DFT results

| Formula | Space group | Theory | ΔE_f [eV/atom] | experiment |
|---|---|---|---|---|
| Tl2SiF6 | P-3m1 | r2SCAN+rVV10 | -2.90 | - |
| Ca4Al4Si4H3 | P3m1 | DFT (r2SCAN) | -0.45 | - |
| KAuO2 | Cmcm | DFT (r2SCAN) | -0.91 | - |
| α-Cs2MoO4 | Pnma | r2SCAN+rVV10 | -2.32 | formation enthalpy -1514 kJ/mol, or -2.242 eV/atom (298.15 K, solution calorimetry) |
| RbScF4 | P4/mmm | DFT (r2SCAN) | -3.85 | - |
| Li2RhIn | F-43m | DFT (r2SCAN) | -0.41 | - |
| Na2BaSbH | P4/mmm | r2SCAN+rVV10 | -0.68 | - |
| TiP-type ZrAs | P63/mmc | r2SCAN+rVV10 | -1.35 | - |
| epsilon-Ti2N | P42/mnm | r2SCAN+rVV10 | -1.51 | formation enthalpy -397.4 kJ/mol (handbook value quoted as experimental) |
| TlSnIF2 | Cm | DFT (r2SCAN) | -1.70 | - |
| SrIn2 | Imma | DFT (r2SCAN) | -0.60 | - |
| Hg2Ta3S6 | P-6m2 | vdW-DF-cx | -0.91 | - |